Relaxed structures from a DFT study of Ge on Pb's site in PbZrO3 (Pbam)

They can include metastable forms and reference structures, such as a clean host or a free molecule. Learned potentials proposed many of the starting structures, and made any amorphous part.

A periodic cell (GeO48Pb15Zr16, charge -3, atomic moments summing to 0.6 μB), relaxed in r2SCAN:
80
Lattice="-5.9157 0 8.2202 5.9157 0 8.2202 0 11.8259 0" pbc="T T T"
O 0.052 2.916 1.565
O -0.193 8.987 1.86
Zr -1.368 7.341 2.043
Zr -1.437 1.434 2.095
O 0.124 5.969 2.067
O -0.04 11.73 2.304
O -1.446 1.79 4.111
Ge 2.062 2.508 4.111
O 1.05 4.209 4.11
Pb -1.763 4.366 4.106
Pb 1.756 7.342 4.117
O -1.535 7.674 4.11
O 1.298 9.966 4.11
Pb -1.104 10.347 4.116
O 3.063 5.74 5.732
O -2.872 5.846 5.804
O -0.036 11.733 5.917
Zr -1.44 1.435 6.127
Zr 1.534 10.362 6.144
O 3.092 11.657 6.116
O -2.917 11.788 6.088
Zr 4.273 1.485 6.187
Zr 1.517 4.327 6.213
O 0.135 5.982 6.155
Zr -1.369 7.343 6.177
Zr -4.374 10.357 6.17
O 2.656 8.597 6.286
O -3.177 8.69 6.258
O -2.827 3.035 6.391
O -0.2 8.995 6.356
O 0.05 2.92 6.655
O 3.092 2.976 6.994
Pb -1.648 4.342 8.045
Pb -4.709 1.522 8.066
O -1.191 1.018 8.239
O 4.723 1.016 8.203
O -4.179 4.904 8.176
O -1.813 7.178 8.237
O 4.099 7.18 8.204
Pb -4.226 7.397 8.231
Pb 1.687 7.393 8.207
Pb -1.221 10.382 8.165
O -4.708 10.542 8.219
O 1.209 10.54 8.222
O 1.736 4.902 8.266
Pb 4.696 10.38 8.279
Pb 1.206 1.525 8.372
Pb 4.273 4.34 8.392
O -2.825 2.976 9.445
O 0.064 2.924 10.014
O 3.094 3.04 10.053
O -3.251 8.604 10.15
O -0.261 9.07 10.149
Zr -4.399 4.326 10.228
O 2.742 8.692 10.186
Zr -1.645 1.488 10.255
Zr 1.425 4.475 10.277
Zr -1.443 7.404 10.274
Zr -4.383 10.361 10.296
Zr 1.546 10.358 10.27
O -2.825 11.658 10.325
O 0.075 6.028 10.423
O 2.992 11.794 10.354
O 0.076 0.093 10.571
O 3.037 5.851 10.641
O -2.855 5.742 10.707
Pb 1.12 1.416 12.329
O -1.285 1.718 12.332
O 1.576 4.111 12.331
Pb -1.597 4.536 12.328
Pb 1.883 7.441 12.327
O -1.666 7.743 12.331
O 1.296 10.071 12.331
Pb -1.141 10.326 12.32
O 0.081 0.098 14.094
O 0.077 6.03 14.241
Zr 1.424 4.475 14.384
Zr -1.441 7.406 14.387
O -0.261 9.069 14.518
O 0.062 2.928 14.652

A periodic cell (GeO48Pb15Zr16, charge -1, atomic moments summing to 0.5 μB), relaxed in r2SCAN with forces of up to 0.17 eV/Å left:
80
Lattice="-5.9157 0 8.2202 5.9157 0 8.2202 0 11.8259 0" pbc="T T T"
O 0.153 2.866 1.412
O -0.107 8.906 1.918
Zr 1.442 4.452 2.021
Zr -1.478 1.452 2.109
Zr -1.404 7.377 2.068
O -0.032 5.837 2.198
O -0.084 11.705 2.311
O -1.674 1.735 4.103
O 1.656 4.085 4.082
Pb -1.819 4.41 4.134
Pb 1.814 7.446 4.079
O -1.654 7.737 4.118
O 1.376 10.018 4.116
Pb -1.119 10.365 4.143
Pb 1.36 1.583 4.246
O 0.075 0.04 5.777
O -2.933 5.879 5.761
O 2.975 5.887 5.789
O 0.001 5.913 6.012
Zr 4.325 1.43 6.072
O -2.8 11.682 6.081
Zr -1.543 1.465 6.157
Zr 1.448 4.472 6.159
Zr -1.42 7.382 6.166
Zr 1.549 10.347 6.17
Zr -4.365 10.415 6.177
O 3.167 11.587 6.242
O 0.207 2.802 6.26
O -3.203 8.663 6.334
O -2.734 3.125 6.385
O 2.706 8.652 6.376
O -0.222 9.036 6.379
O 3.146 3.068 6.486
Ge -5.149 1.752 8.132
O 4.847 1.097 8.168
O -1.135 1.166 8.222
Pb 1.256 1.524 8.221
Pb -1.735 4.39 8.218
Pb 4.202 4.36 8.224
O -4.065 4.809 8.213
O 1.706 4.768 8.216
O -1.778 7.069 8.211
O 4.153 7.098 8.219
Pb 1.766 7.449 8.241
Pb -1.217 10.333 8.235
Pb 4.726 10.349 8.239
O -4.686 10.41 8.213
O 1.145 10.673 8.209
Pb -4.194 7.568 8.255
O 3.179 3.091 9.984
O 2.815 8.758 10.015
O -0.133 8.965 10.037
O 0.265 2.762 10.06
O -2.698 3.146 10.119
O -3.113 8.737 10.067
O 2.942 0.051 10.253
Zr -1.524 1.456 10.257
Zr 1.443 4.448 10.27
Zr -1.411 7.387 10.264
Zr -4.367 10.41 10.269
Zr 1.552 10.361 10.264
O -0.062 5.836 10.424
O -2.903 11.808 10.457
O -2.979 5.921 10.623
O 0.012 11.81 10.622
O 2.938 5.903 10.66
Pb 1.236 1.469 12.212
Pb -1.764 4.486 12.229
O -1.212 1.87 12.322
O -1.649 7.715 12.319
O 1.397 10.02 12.313
O 1.609 4.034 12.351
Pb 1.811 7.442 12.405
Pb -1.112 10.305 12.381
O 0.057 0.025 13.983
O 0.039 5.927 14.246
Zr 1.454 4.456 14.4
Zr -1.419 7.37 14.387
O -0.241 9.039 14.493
O 0.154 2.851 14.858

A periodic cell (GeO48Pb15Zr16, charge -1, atomic moments summing to 0.6 μB), relaxed in r2SCAN with forces of up to 0.29 eV/Å left:
80
Lattice="-5.9157 0 8.2202 5.9157 0 8.2202 0 11.8259 0" pbc="T T T"
O -0.184 8.975 1.808
O 0.3 2.731 1.943
Zr -1.418 7.352 2.064
O 0.039 5.904 2.155
O -0.039 11.759 2.429
Pb 1.847 7.46 4.038
Pb 1.174 1.52 4.131
O -1.344 1.817 4.109
O 1.658 4.066 4.1
O -1.591 7.712 4.103
O 1.341 9.977 4.119
Pb -1.817 4.46 4.162
Pb -1.138 10.35 4.156
O -2.935 5.899 5.779
O 3.002 5.866 5.827
O 0 11.816 5.783
O -2.893 11.778 5.966
O 2.944 0.019 6.125
Zr 4.414 1.45 6.134
O -0.012 5.888 6.063
Zr -1.543 1.455 6.175
Zr 1.432 4.45 6.152
Zr -1.417 7.382 6.168
Zr -4.375 10.412 6.157
Zr 1.548 10.362 6.166
O 0.228 2.78 6.345
Zr -4.476 4.37 6.262
O -3.173 8.697 6.28
O -2.704 3.142 6.369
O 3.146 3.079 6.376
O 2.785 8.732 6.428
O -0.185 9.01 6.388
O -1.122 1.127 8.199
Pb 1.239 1.51 8.226
O 4.906 1.455 8.216
Pb 4.154 4.333 8.217
Pb -1.704 4.432 8.213
O 1.774 4.706 8.222
O -3.997 4.999 8.231
O 4.156 7.035 8.213
O -1.765 7.134 8.227
Pb 1.782 7.447 8.234
Pb -4.199 7.518 8.206
Pb 4.778 10.232 8.226
Pb -1.195 10.304 8.237
O -4.648 10.453 8.209
O 1.151 10.685 8.217
Ge -4.996 1.941 8.446
O -2.755 3.103 9.96
O 3.173 3.077 10.047
O 2.818 8.769 9.967
O -0.18 9.004 10.047
O 0.209 2.79 10.133
Zr -1.568 1.461 10.236
O -3.18 8.681 10.16
O 2.965 0.01 10.327
Zr 4.391 1.441 10.313
Zr -4.406 4.493 10.261
Zr 1.447 4.455 10.302
Zr -1.408 7.368 10.287
Zr -4.378 10.403 10.258
Zr 1.547 10.357 10.282
O 0.004 5.893 10.386
O -2.864 11.721 10.428
O 2.966 5.915 10.605
O 0 11.813 10.614
O -2.912 5.889 10.686
Pb 1.123 1.577 12.315
O -1.493 1.729 12.284
O 1.714 4.112 12.341
O -1.607 7.735 12.342
O 1.334 9.983 12.312
Pb -1.149 10.399 12.269
Pb -1.751 4.397 12.429
Pb 1.804 7.363 12.464
O -0.015 11.8 14.003
O 0.078 2.884 14.166
O 0.064 5.92 14.256
Zr -1.402 7.36 14.381
O -0.181 8.98 14.623

A periodic cell (GeO48Pb15Zr16, charge -2), relaxed in r2SCAN with forces of up to 0.11 eV/Å left:
80
Lattice="-5.9157 0 8.2202 5.9157 0 8.2202 0 11.8259 0" pbc="T T T"
O -0.166 8.907 1.784
O 0.282 2.636 2.11
O -0.027 5.822 2.08
Zr -1.433 7.328 2.05
O -0.124 11.687 2.382
O 1.644 4.065 4.047
Pb 1.806 7.358 4.009
Pb 1.182 1.622 4.117
O -1.426 1.745 4.142
O -1.611 7.701 4.086
O 1.313 9.988 4.117
Pb -1.861 4.39 4.165
Pb -1.153 10.356 4.174
O -2.979 5.919 5.756
O 2.898 5.93 5.797
O -0.072 11.743 5.836
O -0.058 5.837 6.028
O -2.947 11.794 5.989
Zr 1.437 4.428 6.147
Zr -1.419 7.361 6.15
O 2.907 0.036 6.161
Zr -1.56 1.439 6.195
Zr -4.391 10.405 6.166
Zr 1.538 10.356 6.151
O 0.236 2.729 6.264
O 3.169 3.107 6.272
O -3.148 8.715 6.278
O -2.697 3.152 6.407
Zr -4.483 4.381 6.35
O -0.154 8.959 6.399
O 2.813 8.766 6.476
O -1.113 1.152 8.213
Pb 1.246 1.502 8.213
O 4.768 1.669 8.223
Pb 4.295 4.247 8.213
Pb -1.597 4.466 8.218
O 1.628 4.59 8.217
O -3.799 5.128 8.217
O 4.128 7.028 8.215
O -1.719 7.153 8.217
Pb 1.778 7.45 8.223
Pb -4.188 7.557 8.212
Pb 4.766 10.174 8.215
Pb -1.171 10.254 8.222
O -4.639 10.419 8.214
O 1.143 10.684 8.217
Ge -5.1 2.094 8.293
O 2.823 8.781 9.946
O -2.697 3.152 10.01
O -0.144 8.946 10.028
Zr -4.477 4.407 10.098
Zr -1.567 1.437 10.233
O 0.239 2.727 10.183
O 3.19 3.121 10.163
O -3.144 8.715 10.153
O 2.901 0.041 10.283
Zr 4.382 1.43 10.339
Zr 1.439 4.434 10.285
Zr -1.421 7.362 10.286
Zr -4.395 10.399 10.264
Zr 1.533 10.354 10.287
O -0.073 5.823 10.405
O -2.957 11.793 10.432
O 2.879 5.952 10.626
O -0.082 11.735 10.586
O -2.983 5.919 10.682
Pb 1.164 1.648 12.321
O -1.46 1.713 12.285
Pb -1.858 4.381 12.281
O -1.612 7.703 12.348
O 1.308 9.991 12.317
Pb -1.153 10.37 12.272
O 1.659 4.077 12.382
Pb 1.796 7.342 12.45
O -0.115 11.697 14.061
Zr -1.52 1.441 14.322
O 0.222 2.691 14.265
O -0.006 5.835 14.349
Zr -1.427 7.323 14.386
O -0.17 8.913 14.642

A periodic cell (GeO48Pb15Zr16, charge -2), relaxed in r2SCAN with forces of up to 0.14 eV/Å left:
80
Lattice="-5.9157 0 8.2202 5.9157 0 8.2202 0 11.8259 0" pbc="T T T"
O -0.183 8.943 1.808
Zr -1.525 1.432 2.126
O 0.303 2.653 2.097
O 0.015 5.865 2.105
Zr -1.42 7.34 2.055
O -0.105 11.704 2.378
Pb 1.817 7.376 3.983
Pb 1.242 1.649 4.137
O -1.444 1.752 4.145
O 1.678 4.058 4.058
O -1.59 7.72 4.095
O 1.336 10.027 4.127
Pb -1.135 10.357 4.149
Pb -1.841 4.415 4.175
O -2.965 5.94 5.774
O 2.904 5.946 5.813
O -0.08 11.742 5.871
O -2.962 -0.001 6.004
O -0.052 5.843 6.036
Zr -1.546 1.439 6.197
O 0.274 2.72 6.247
Zr 1.447 4.447 6.166
Zr -1.409 7.372 6.157
Zr -4.391 10.413 6.157
Zr 1.539 10.356 6.16
O 2.838 0.115 6.282
O 3.188 3.152 6.32
Zr -4.483 4.375 6.348
O -3.118 8.751 6.293
O -2.682 3.164 6.429
O -0.122 8.962 6.409
O 2.839 8.801 6.498
Pb 1.3 1.431 8.128
O -1.084 1.178 8.22
O 4.779 1.684 8.23
Pb 4.304 4.232 8.215
Pb -1.613 4.447 8.213
O 1.62 4.618 8.233
O -3.799 5.144 8.217
O 4.136 7.048 8.224
O -1.702 7.19 8.23
Pb 1.795 7.445 8.223
Pb -4.182 7.572 8.2
Pb 4.775 10.192 8.208
Pb -1.203 10.271 8.201
O -4.64 10.422 8.213
O 1.123 10.712 8.24
Ge -5.079 2.091 8.378
O -2.724 3.135 9.949
O 2.796 8.773 9.975
Zr -4.445 4.44 10.115
O -0.206 9.033 10.081
Zr -1.545 1.46 10.243
O 3.175 3.107 10.169
O -3.178 8.692 10.176
O 2.928 0.029 10.293
O 0.189 2.791 10.323
Zr 1.448 4.442 10.292
Zr -1.409 7.365 10.293
Zr -4.383 10.414 10.256
Zr 1.533 10.365 10.296
O 0.003 5.905 10.435
O -2.874 11.727 10.368
O 2.917 5.949 10.647
O -2.942 5.911 10.687
O -0.027 11.817 10.665
Pb -1.16 10.374 12.222
O -1.694 1.707 12.299
Pb 1.253 1.671 12.294
O 1.313 9.998 12.324
O 1.722 4.107 12.396
Pb -1.822 4.352 12.35
Pb 1.808 7.338 12.435
O -1.614 7.722 12.356
O -0.129 11.716 14.072
O 0.166 2.746 14.151
Zr -1.501 1.446 14.315
O 0 5.842 14.341
Zr -1.415 7.339 14.389
O -0.15 8.917 14.651

A periodic cell (GeO48Pb15Zr16, charge +1, atomic moments summing to 0.7 μB), relaxed in r2SCAN with forces of up to 0.24 eV/Å left:
80
Lattice="-5.9157 0 8.2202 5.9157 0 8.2202 0 11.8259 0" pbc="T T T"
O 0.27 2.755 1.5
O -0.163 8.966 1.798
Zr -1.416 7.358 2.064
O -0.048 5.829 2.167
O -0.019 0.002 2.451
O -1.27 1.881 4.097
O 1.563 4.058 4.074
Pb -1.767 4.448 4.131
Pb 1.806 7.436 4.106
O -1.635 7.726 4.11
O 1.327 9.992 4.108
Pb 1.188 1.42 4.198
Pb -1.161 10.325 4.154
O -2.986 5.937 5.782
O 2.929 5.915 5.793
O -0.003 11.821 5.78
O -2.908 11.805 5.945
O 2.922 0.024 5.994
O -0.048 5.865 6.026
Zr 4.336 1.418 6.072
Zr 1.427 4.441 6.134
Zr -1.551 1.477 6.18
Zr -4.426 4.485 6.179
Zr -1.423 7.382 6.171
Zr 1.523 10.33 6.168
Zr -4.377 10.417 6.172
O -2.702 3.154 6.339
O 0.234 2.772 6.386
O 3.191 3.088 6.371
O 2.776 8.726 6.396
O -3.139 8.752 6.396
O -0.19 9.008 6.388
O 4.826 1.097 8.217
O -1.179 1.153 8.218
Pb 1.226 1.54 8.216
Ge -5.291 1.78 8.217
Pb -1.684 4.4 8.217
Pb 4.133 4.436 8.213
O 1.76 4.736 8.217
O -4.053 4.816 8.217
O -1.777 7.051 8.218
O 4.121 7.054 8.218
Pb 1.757 7.424 8.218
Pb -4.179 7.519 8.22
Pb 4.741 10.199 8.219
Pb -1.225 10.309 8.219
O -4.728 10.675 8.217
O 1.172 10.678 8.216
O 2.781 8.731 10.036
O -3.134 8.757 10.038
O -0.185 9.002 10.044
O 0.238 2.767 10.053
O 3.194 3.094 10.063
O -2.7 3.157 10.097
Zr -1.553 1.476 10.254
Zr 1.426 4.441 10.298
Zr -4.426 4.486 10.255
Zr -1.424 7.382 10.265
Zr 1.523 10.329 10.267
Zr -4.377 10.416 10.263
O 2.917 0.028 10.434
Zr 4.335 1.418 10.363
O -0.054 5.859 10.408
O -2.914 11.811 10.495
O 2.924 5.919 10.642
O -2.991 5.941 10.651
O -0.006 11.82 10.654
Pb 1.187 1.425 12.232
O -1.268 1.884 12.337
Pb -1.767 4.453 12.298
Pb 1.805 7.439 12.338
O -1.634 7.725 12.326
O 1.329 9.993 12.326
Pb -1.16 10.325 12.287
O 1.565 4.06 12.359
O -0.019 -0.001 13.982
O -0.043 5.832 14.265
Zr -1.416 7.357 14.373
O -0.167 8.967 14.635
O 0.27 2.755 14.934

A periodic cell (GeO96Pb31Zr32), relaxed in r2SCAN:
160
Lattice="0 11.8259 -8.2202 0 -11.8259 -8.2202 -11.8314 0 -8.2202" pbc="T T T"
O -8.798 -0.049 -22.364
O -11.798 0.02 -22.203
O -10.25 4.069 -20.574
O -10.492 -1.832 -20.542
Pb -10.621 1.422 -20.491
O -11.806 0.02 -18.879
O -5.908 0.002 -18.874
O -8.875 0.018 -18.67
Zr -10.374 -7.356 -18.486
Zr -10.279 -1.471 -18.492
Zr -7.434 1.473 -18.498
Zr -10.402 4.456 -18.506
O -8.679 3.096 -18.27
O -9.037 -3.078 -18.236
O -6.082 -2.828 -18.233
O -11.621 2.816 -18.247
O -5.718 2.821 -18.247
O -11.634 -8.977 -17.97
Ge -11.017 -10.056 -16.441
Pb -7.626 -7.417 -16.441
O -9.971 -6.996 -16.441
O -7.683 -4.789 -16.441
Pb -10.065 -4.39 -16.439
Pb -7.114 -1.53 -16.44
O -10.65 -1.132 -16.44
O -4.733 -1.128 -16.44
O -7.091 1.142 -16.441
Pb -10.599 1.544 -16.441
Pb -4.69 1.535 -16.441
Pb -7.67 4.391 -16.441
O -10.054 4.767 -16.44
O -7.698 7.078 -16.44
Pb -10.076 7.516 -16.44
O -10.616 10.483 -16.44
O -11.633 -8.978 -14.911
O -8.626 -8.667 -14.555
O -9.034 -3.077 -14.646
O -3.147 -3.093 -14.631
O -6.079 -2.83 -14.649
O -0.211 -2.796 -14.557
O -11.618 2.815 -14.634
O -5.716 2.82 -14.634
O -8.676 3.098 -14.611
O -2.745 3.084 -14.638
O -9.071 8.72 -14.584
Zr -7.47 -10.349 -14.403
Zr -10.374 -7.356 -14.395
Zr -4.485 -7.379 -14.381
Zr -7.327 -4.44 -14.38
Zr -10.279 -1.471 -14.388
Zr -4.378 -1.463 -14.383
Zr -7.434 1.474 -14.384
Zr -1.529 1.456 -14.353
Zr -4.484 4.448 -14.39
Zr -10.401 4.456 -14.375
Zr -7.329 7.381 -14.377
Zr -10.276 10.402 -14.396
O -2.931 0.006 -14.281
O -5.927 -5.933 -14.237
O -8.875 0.018 -14.211
O -5.909 5.913 -14.239
O -8.887 -5.884 -14.003
O -2.96 -5.904 -14.005
O -11.806 0.019 -14.002
O -5.909 0.002 -14.007
O -8.87 5.911 -13.998
O -2.953 5.919 -14.015
Pb -4.772 -10.344 -12.363
Pb -7.702 -7.398 -12.358
Pb -10.621 1.423 -12.39
O -1.276 1.875 -12.35
Pb -10.019 7.414 -12.371
Pb -7.082 10.385 -12.362
O -7.217 -9.983 -12.335
O -4.281 -7.742 -12.328
Pb -1.79 -7.352 -12.343
Pb -10.019 -4.412 -12.288
Pb -4.11 -4.433 -12.316
O -7.535 -4.071 -12.333
O -1.635 -4.085 -12.322
O -10.493 -1.833 -12.339
O -4.562 -1.827 -12.332
Pb -1.123 -1.51 -12.345
Pb -7.083 -1.441 -12.298
Pb -4.772 1.482 -12.298
O -7.217 1.842 -12.326
O -10.25 4.069 -12.307
O -4.281 4.084 -12.333
Pb -7.702 4.427 -12.304
Pb -1.79 4.474 -12.319
Pb -4.109 7.393 -12.343
O -7.534 7.755 -12.328
O -4.562 9.999 -12.329
O -8.869 -5.916 -10.662
O -11.797 0.02 -10.678
O -8.886 5.941 -10.658
O -2.96 5.921 -10.656
O -2.953 -5.908 -10.646
O -5.902 0.011 -10.649
O -8.797 -0.051 -10.518
O -5.909 -5.912 -10.422
O -0.005 -5.928 -10.396
O -2.94 0.013 -10.423
O -5.927 5.893 -10.423
O -0.005 5.913 -10.434
Zr -4.484 -7.378 -10.271
Zr -7.33 -4.445 -10.284
Zr -1.414 -4.445 -10.272
Zr -4.362 -1.453 -10.285
Zr -10.276 -1.423 -10.265
Zr -7.471 1.477 -10.259
Zr -1.516 1.476 -10.28
Zr -4.486 4.447 -10.28
Zr -7.328 7.387 -10.281
Zr -1.421 7.386 -10.279
Zr -4.379 10.363 -10.278
O -9.073 -3.108 -10.078
O -8.628 3.157 -10.106
O -0.214 9.031 -10.103
O -2.747 -8.743 -10.022
O -3.146 -3.092 -10.036
O -6.102 -2.809 -10.038
O -0.186 -2.806 -10.041
O -5.699 2.803 -10.047
O -2.742 3.108 -10.049
O -3.15 8.731 -10.031
O -1.051 -10.723 -8.22
Pb -1.725 -7.42 -8.221
O -4.149 -7.051 -8.22
O -1.775 -4.737 -8.22
Pb -4.167 -4.371 -8.22
Pb -7.1 -1.536 -8.22
Pb -1.205 -1.525 -8.22
O -4.726 -1.136 -8.22
O -7.08 1.15 -8.221
O -1.173 1.154 -8.22
Pb -4.689 1.53 -8.221
Pb -1.73 4.388 -8.221
O -4.123 4.764 -8.22
O -1.759 7.07 -8.22
Pb -4.168 7.453 -8.219
Pb -1.186 10.28 -8.22
O -3.144 -3.09 -6.406
O -6.1 -2.81 -6.403
O -0.183 -2.807 -6.399
O -5.697 2.801 -6.395
O -2.739 3.11 -6.391
Zr -1.413 -4.445 -6.169
Zr -4.361 -1.453 -6.155
Zr -1.516 1.476 -6.161
Zr -1.421 7.386 -6.16
O -0.005 -5.928 -6.045
O -2.94 0.014 -6.017
O -0.005 5.911 -6.006
O -5.902 0.01 -5.792
O -1.634 -4.085 -4.119
Pb -1.123 -1.51 -4.095
O -1.276 1.875 -4.09
O -2.93 0.005 -2.159
Zr -1.529 1.456 -2.088

A periodic cell (GeO96Pb31Zr32, charge +2), relaxed in r2SCAN:
160
Lattice="0 11.8259 -8.2202 0 -11.8259 -8.2202 -11.8314 0 -8.2202" pbc="T T T"
Zr -10.368 -1.339 -22.562
O -8.874 0.055 -22.297
O -10.485 -1.772 -20.583
O -10.321 4.078 -20.593
Pb -10.626 1.46 -20.447
O -6.005 -0.009 -18.881
O -8.963 0.108 -18.684
Zr -10.358 -7.384 -18.456
Zr -10.303 -1.44 -18.49
Zr -4.462 -1.448 -18.522
Zr -7.458 1.505 -18.5
Zr -10.431 4.478 -18.514
O -11.614 2.794 -18.279
O -5.705 2.833 -18.269
O -8.664 3.176 -18.346
O -9.033 -3.014 -18.218
O -6.059 -2.866 -18.195
Ge -11.324 -10.365 -16.441
Pb -7.569 -7.358 -16.442
O -9.983 -6.996 -16.441
O -7.72 -4.783 -16.441
Pb -10.072 -4.381 -16.44
Pb -7.134 -1.521 -16.44
O -10.661 -1.097 -16.441
O -4.77 -1.039 -16.441
O -7.125 1.214 -16.44
O -1.294 1.163 -16.441
Pb -4.719 1.537 -16.44
Pb -10.607 1.585 -16.442
Pb -7.694 4.43 -16.441
O -10.091 4.68 -16.441
O -7.697 7.047 -16.441
Pb -10.167 7.54 -16.441
O -11.369 -9.298 -14.982
O -3.038 -2.916 -14.755
O -9.063 8.924 -14.783
O -9.03 -3.012 -14.664
O -6.057 -2.868 -14.687
O -11.611 2.791 -14.602
O -5.704 2.832 -14.611
O -2.679 3.2 -14.552
O -8.572 -8.586 -14.521
O -8.663 3.177 -14.535
Zr -7.483 -10.317 -14.398
Zr -10.357 -7.384 -14.426
Zr -4.502 -7.332 -14.382
Zr -7.366 -4.415 -14.367
Zr -10.302 -1.44 -14.391
Zr -4.462 -1.448 -14.359
Zr -7.458 1.505 -14.381
Zr -10.431 4.478 -14.368
Zr -4.511 4.482 -14.388
Zr -7.385 7.414 -14.401
Zr -1.642 1.446 -14.273
O -6.032 -5.961 -14.233
O -8.964 0.11 -14.197
O -3.084 0.106 -14.201
O -5.962 5.94 -14.24
O -3.04 -5.771 -14.056
O -9.007 -5.829 -14.029
O -6.005 -0.009 -14
O -8.982 6.015 -14.017
O -3.017 6.007 -14.01
O -0.144 -0.018 -13.939
Pb -4.795 -10.294 -12.382
Pb -10.626 1.461 -12.436
Pb -4.152 7.379 -12.385
Pb -7.168 10.437 -12.421
O -7.222 -9.916 -12.332
O -4.317 -7.665 -12.329
Pb -7.694 -7.425 -12.346
Pb -1.797 -7.341 -12.341
Pb -10.066 -4.456 -12.335
Pb -4.152 -4.446 -12.276
O -1.605 -4.052 -12.343
O -7.625 -4.037 -12.324
O -10.485 -1.771 -12.298
O -4.583 -1.817 -12.331
Pb -4.795 1.532 -12.281
O -7.223 1.909 -12.329
O -1.308 1.944 -12.33
O -10.322 4.079 -12.288
O -4.317 4.162 -12.333
Pb -7.695 4.4 -12.315
Pb -1.797 4.485 -12.321
Pb -10.066 7.37 -12.325
O -7.625 7.789 -12.337
O -4.583 10.009 -12.33
Pb -7.168 -1.389 -12.238
Pb -1.254 -1.426 -12.199
O -3.017 -5.819 -10.651
O -5.947 0.028 -10.655
O -0.053 0.005 -10.663
O -8.981 -5.811 -10.644
O -8.871 0.051 -10.582
O -9.007 5.996 -10.633
O -3.039 6.054 -10.604
O -2.965 0.044 -10.47
O -0.104 -6.044 -10.37
O -5.962 -5.886 -10.422
O -6.031 5.866 -10.427
O -0.074 5.904 -10.413
Zr -4.511 -7.344 -10.274
Zr -7.385 -4.412 -10.26
Zr -1.416 -4.449 -10.281
Zr -4.395 -1.434 -10.273
Zr -10.367 -1.339 -10.318
Zr -7.482 1.509 -10.263
Zr -1.552 1.528 -10.258
Zr -4.503 4.493 -10.279
Zr -7.366 7.41 -10.295
Zr -1.419 7.437 -10.275
O -2.678 -8.625 -10.11
O -0.182 -2.805 -10.062
O -5.682 2.816 -10.06
O -8.573 3.238 -10.141
O -2.747 3.179 -10.075
O -3.122 -3.038 -10.03
O -6.124 -2.795 -10.036
O -9.064 -2.904 -9.88
O -3.038 8.91 -9.906
O -0.099 9.027 -9.816
O -11.369 2.527 -9.68
Pb -1.743 -7.364 -8.221
O -4.113 -7.043 -8.221
O -1.774 -4.752 -8.22
Pb -4.17 -4.323 -8.22
Pb -7.191 -1.536 -8.221
Pb -1.222 -1.515 -8.22
O -4.719 -1.111 -8.221
O -10.612 -0.193 -8.221
O -7.143 1.228 -8.22
O -1.207 1.191 -8.221
Pb -4.719 1.569 -8.221
Pb -1.739 4.487 -8.221
O -4.158 4.788 -8.22
O -1.776 7.053 -8.22
Pb -4.166 7.467 -8.22
Pb -1.509 10.197 -8.22
O -0.099 9.027 -6.625
O -3.12 -3.037 -6.412
O -6.122 -2.796 -6.407
O -0.18 -2.807 -6.379
O -5.68 2.814 -6.381
O -2.744 3.18 -6.365
Zr -1.415 -4.449 -6.159
Zr -4.395 -1.435 -6.168
Zr -1.552 1.528 -6.183
Zr -1.419 7.437 -6.166
O -0.104 -6.044 -6.071
O -2.967 0.046 -5.972
O -0.075 5.903 -6.029
O -5.948 0.026 -5.786
O -0.055 0.004 -5.779
Pb -1.253 -1.425 -4.241
O -1.605 -4.052 -4.098
O -1.308 1.943 -4.111
O -0.144 -0.018 -2.501
O -3.084 0.106 -2.239
Zr -1.641 1.446 -2.168
